Calculated properties

| Crystal | Symmetry | Case | observed | Method | Remark | Result |
|---|---|---|---|---|---|---|
| Ti2HgC2 | P4mm, no. 99 | +1.5% uniaxial strain along [110] | - | DFT (PBEsol) | - | density of states within about 0.2 eV of the Fermi level 0.310 states/eV per atom |
| L12 MgAg3 | Pm-3m | - | - | PBE+SOC | - | density of states within about 0.2 eV of the Fermi level 0.298 states/eV per atom; mean Fermi velocity 11.94 10⁵ m/s |
| K3Na11Co2O9 | P3, no. 143 | - | - | r2SCAN meta-GGA | - | largest spin moment on one atom 2.580 μB |
| InGaAs2 | P3m1, no. 156 | - | - | DFT (PBE) | - | formation energy -0.3 eV/atom |
| InAlSb2 | R3m | +2.25% shear strain between [1-100] and [0001] | - | DFT (PBE) | - | energy relative to the unstrained cell 1.087 meV/atom; shear stress 0.464 GPa |
| WMoN2 | P3m1, no. 156 | +3% shear strain between [1-100] and [11-20] | - | DFT (PBEsol) | - | density of states within about 0.4 eV of the Fermi level 0.384 states/eV per atom; energy relative to the unstrained cell 5.910 meV/atom; shear stress 6.321 GPa |
| In2GaAlN4 | Cm, no. 8 | +0.75% uniaxial strain along [100] | - | BLYP | - | theoretical band gap 0.9 eV |
| ReGe2 | I4/mmm, no. 139 | - | - | DFT (PBE) | - | density of states within about 0.2 eV of the Fermi level 0.543 states/eV per atom; mean Fermi velocity 5.664 10⁵ m/s; shear modulus (Hill average) 86.05 GPa; Young's modulus (Hill average) 219.9 GPa; energy relative to the C2/m structure 207.1 meV/atom; Poisson's ratio (Hill average) 0.278 |
| CuMn4AlSe8 | F-43m, no. 216 | - | - | DFT (PBE) | - | density of states within about 0.4 eV of the Fermi level 0.457 states/eV per atom; spin polarisation near the Fermi level 57.42 %; largest spin moment on one atom 3.778 μB |
| TaNbC2 | P4/mmm, no. 123 | - | - | DFT (PBEsol) | - | density of states within about 0.2 eV of the Fermi level 0.335 states/eV per atom; mean Fermi velocity 8.674 10⁵ m/s; shear modulus (Hill average) 242.7 GPa; Young's modulus (Hill average) 586.1 GPa; elastic constant C11 638.2 GPa; elastic constant C12 249.8 GPa |
| Ti3Mo3C4Si2 | P-3m1, no. 164 | - | - | SevenNet-l3i5 (machine-learned potential) | - | bulk modulus 195 GPa |
| AlRuN2 | R-3m, no. 166 | - | - | PET-MAD-S 1.6 (machine-learned potential) | - | volume 9 Å³/atom |
| CeLaOs4 | F-43m | - | - | DFT (PBEsol) | doubtful | density of states within about 0.2 eV of the Fermi level 0.805 states/eV per atom |
| BaSrGe2S6 | P-6m2 | - | - | DFT (PBE) | - | formation energy -0.9 eV/atom |
| Cs2PbBrI5 | I4mm | - | - | DFT (PBE) | doubtful: it includes the strain energy of another functional's geometry | formation energy -1.0 eV/atom |
| Cr | Im-3m, no. 229 | - | volume 11.99 Å³/atom (diffraction) | DFT (PBE) | - | volume 12 Å³/atom |
| Pb4Se3Te | P4mm | - | - | rev-vdW-DF2 | - | volume 31 Å³/atom |
| InFeO3 | Pm-3m, no. 221 | - | - | SevenNet-0 (machine-learned potential) | - | shear modulus (Hill average) 38.36 GPa; Young's modulus (Hill average) 104.3 GPa; elastic constant C11 158.5 GPa; elastic constant C12 106.7 GPa; elastic constant C44 49.90 GPa; Poisson's ratio (Hill average) 0.360 |
| MoO2 | Fm-3m | - | MoO2 (P21/c): formation enthalpy -588.9 kJ/mol, or -2.035 eV/atom (298 K) | DFT (PBE) | - | formation energy -1.7 eV/atom |
| Fe6TeSe5 | R3, no. 146 | at 8 GPa | - | DFT (PBE) | - | net magnetic moment 0.0 μB/atom |
| NaLaZr2O6 | Pmma, no. 51 | +3.6% biaxial strain in the (010) plane, other dimensions held | - | CHGNet 0.3.0 (machine-learned potential) | - | energy relative to the unstrained cell 32.97 meV/atom; mean in-plane stress, positive in tension 9.795 GPa |
| GaAlNAs | Pmc21, no. 26 | - | - | PET-OMat-S (machine-learned potential) | - | formation energy -0.5 eV/atom |
| HfSeTe | P2/m, no. 10 | +2.4% uniaxial strain along [100], other dimensions held | - | PBE0 | - | theoretical band gap 0.0 eV |
| MoReSe4 | P-6m2, no. 187 | - | - | vdW-DF | - | density of states within about 0.2 eV of the Fermi level 0.640 states/eV per atom |
| zincblende BeS | F-43m, no. 216 | - | - | r2SCAN meta-GGA | - | theoretical smallest direct gap 6.205 eV |
| hcp Mg | - | - | volume 23.24 Å³/atom (diffraction) | r2SCAN meta-GGA | - | volume 23 Å³/atom |
| Ge2YGaTe5 | R3m, no. 160 | - | - | DFT-LDA | - | formation energy -0.5 eV/atom |
| In2AlPAs2 | Cm, no. 8 | at 8 GPa | - | PBE+D3(BJ) | - | hole mass (harmonic mean over directions) 0.185 m_e |
| TaNbMn2Ru4 | R-3m, no. 166 | - | - | MACE-MPA-0 (machine-learned potential) | - | lowest optical phonon at the zone centre (negative if imaginary) 103.3 cm⁻¹ |
| LaYV8B2 | P6/mmm, no. 191 | - | - | DFT (PBE) | - | volume 16 Å³/atom |
| FePt2Ni | P-6m2 | - | FePt2Ni (ferronickelplatinum, P4/mmm): density 15.39 g/cm³ (calculated from X-ray cell) | DFT (PBEsol) | - | density 15.80 g/cm³; mean distance to the nearest neighbour 2.628 Å; lattice constant a 2.685 Å; lattice constant c 8.493 Å; mean distance from the Pt site to its 12 nearest neighbours 2.657 Å |
| Mo3W5N8 | C2/m, no. 12 | +2.4% uniaxial strain along [001] | - | DFT (PBE) | - | lattice constant a 9.838 Å; lattice constant b 5.678 Å; lattice constant c 5.905 Å; density 13.28 g/cm³; mean distance to the nearest neighbour 2.199 Å; shortest distance from N to its first shell of neighbours 2.193 Å |